{"compound": "rhombohedral BiSb3Te6", "space_group": "#160", "system": "-1% biaxial strain parallel to (0001)", "method": "PBE+D3(BJ)", "cell volume per atom [A^3/atom]": 32}
{"compound": "monoclinic hafnium trisulphide", "space_group": "#11", "method": "PBE+D3(BJ)", "remark": "without LO-TO splitting", "highest Γ-point phonon frequency [cm⁻¹]": 506, "experimental value": "highest zone-centre phonon = 527 cm⁻¹ (298 K, Ag mode, Raman)"}
{"compound": "tetragonal HfTiSi2O8", "space_group": "#119", "method": "GGA-PBE", "density [g cm⁻³]": 5.350, "average nearest-neighbor distance ⟨d_NN⟩ [angstrom]": 1.718, "unit-cell edge length a [angstrom]": 6.529, "c [angstrom]": 5.978, "mean Ti-site bond distance (CN = 8) [angstrom]": 2.140}
{"compound": "tetragonal Si3C", "space_group": "#115", "method": "LDA", "electronic density of states near the Fermi level (within about 0.2 eV) [states/eV per atom]": 0.156, "Fermi velocity averaged over the Fermi surface [10⁵ m/s]": 4.162}
{"compound": "Nb2O5", "space_group": "Pbam", "method": "r²SCAN", "unit-cell edge length a [angstrom]": 5.493, "unit-cell edge length b [angstrom]": 12.36, "c [angstrom]": 3.546, "density [g cm⁻³]": 3.666, "average nearest-neighbor distance ⟨d_NN⟩ [angstrom]": 1.847, "experimental value": "Nb2O5 (phase not stated): density = 4.47 g/cm³ (given as specific gravity)"}
{"compound": "hexagonal Zr3Ti2Si3", "space_group": "#193", "method": "GGA-PBEsol", "formation energy per atom [eV per atom]": -0.9}
{"compound": "TaNbC2", "space_group": "P-6", "system": "-1.6% biaxial strain in the (0001) plane", "method": "GGA-PBEsol", "unit-cell edge length a [angstrom]": 5.159, "c [angstrom]": 6.075, "density [g cm⁻³]": 10.60, "average nearest-neighbor distance ⟨d_NN⟩ [angstrom]": 2.148, "distance from niobium to the closest atom in its first coordination shell [angstrom]": 2.144, "longest Nb–X distance (X = first-shell neighbor) [angstrom]": 2.174}
{"compound": "monoclinic rubidium bisulfide", "space_group": "#11", "method": "GGA-PBEsol", "formation energy per atom [eV per atom]": -0.8, "experimental value": "RbHS (R-3m): formation enthalpy = -62.4 kcal/mol, or -0.902 eV/atom (298 K)"}
{"compound": "Lu2CdS4 thiospinel", "method": "MACE-MPA-0 (machine-learned potential)", "compression modulus [GPa]": 66}
{"compound": "tetragonal TiNiCuGa", "space_group": "#99", "method": "GGA-PBE", "cell volume per atom [A^3/atom]": 14}
{"compound": "L12 Ni3Fe", "method": "revPBE", "net spin moment [μB per atom]": 1.2, "experimental value": "saturation moment per atom = 1.2 μB (Cu3Au type, 0 K, ordered state)"}
{"compound": "orthorhombic gallium mononitride", "space_group": "#42", "system": "at p = 1.5 GPa", "method": "PET-MAD-S 1.6 (machine-learned potential)", "remark": "doubtful: it includes the strain energy of another functional's geometry", "relative enthalpy ΔH vs. the P63/mmc polymorph [meV per atom]": -51.36}
{"compound": "rutile TiO2", "space_group": "P42/mnm", "system": "+3% uniaxial strain along [001]", "method": "GGA-PBEsol", "unit-cell edge length a [angstrom]": 4.548, "c [angstrom]": 3.031, "density [g cm⁻³]": 4.232, "average nearest-neighbor distance ⟨d_NN⟩ [angstrom]": 1.960, "distance from titanium to the closest atom in its first coordination shell [angstrom]": 1.960, "longest Ti–X distance (X = first-shell neighbor) [angstrom]": 1.968, "experimental value": "unstrained TiO2 (rutile, P42/mnm): a = 4.593 Å, density = 4.26 g/cm³ (specific gravity)"}
{"compound": "cubic PdAuAgIn", "space_group": "#216", "method": "MACE-MPA-0 (machine-learned potential)", "remark": "without LO-TO splitting", "highest Γ-point phonon frequency [cm⁻¹]": 140}
{"compound": "monoclinic Mn2Fe2PbO8", "space_group": "#14", "method": "PBE+U", "largest local magnetic moment (spin contribution) [μ_B]": 4.220}
{"compound": "monoclinic WMo3SeTe7", "space_group": "#6", "system": "uniaxially strained by +0.5% along [100]", "method": "PBE+D3(BJ)", "cell volume per atom [A^3/atom]": 24}
{"compound": "orthorhombic silicon diphosphide", "space_group": "#55", "method": "PBE+D3(BJ)", "cell volume per atom [A^3/atom]": 19, "experimental value": "SiP2 (Pa-3): volume = 15.36 Å³/atom (diffraction)"}
{"compound": "hexagonal LaH2F", "space_group": "#191", "system": "uniaxially strained by -2% along [11-20]", "method": "PET-OMAD-S (machine-learned potential)", "cell volume per atom [A^3/atom]": 17}
{"compound": "rock salt indium mononitride", "space_group": "#225", "system": "cell parameters taken from ZrN", "method": "MACE-MPA-0 (machine-learned potential)", "VRH shear modulus G [GPa]": 117.8, "Hill Young's modulus E_H [GPa]": 303.6, "elastic stiffness constant C11 [GPa]": 386.0, "elastic stiffness constant C12 [GPa]": 166.5, "elastic stiffness constant C44 [GPa]": 123.4, "Hill-averaged Poisson ratio": 0.289}
{"compound": "tetragonal La2Bi", "space_group": "#139", "system": "+0.75% biaxial strain parallel to (001)", "method": "GGA-PBEsol", "lattice strain perpendicular to the (001) planes [%]": -0.471}
{"compound": "fcc platinum", "method": "GFN1-xTB (tight binding)", "elastic stiffness constant C11 [GPa]": 197.9, "elastic stiffness constant C12 [GPa]": 190.9, "elastic stiffness constant C44 [GPa]": -22.97, "experimental value": "C11 = 346.7 GPa (fcc, 298 K), C12 = 251 GPa (fcc), C44 = 76.5 GPa (fcc)"}
{"compound": "tetragonal aluminum orthoniobate", "space_group": "#115", "system": "at p = 20 GPa", "method": "MS2", "remark": "doubtful", "directional harmonic mean hole mass ⟨1/m_h*⟩⁻¹ [m0]": 1.145}
{"compound": "tetragonal ZrAl", "space_group": "#123", "method": "SevenNet-l3i5 (machine-learned potential)", "min. optical phonon freq. at Γ (imag. as negative) [cm⁻¹]": 238.2}
{"compound": "antifluorite dimagnesium germanide", "space_group": "#225", "method": "HSEsol", "computed direct gap E_g,dir [eV]": 1.712, "experimental value": "smallest direct gap = 1.64 eV (antifluorite, E0 transition at k = 0, tentative assignment, electroreflectance)"}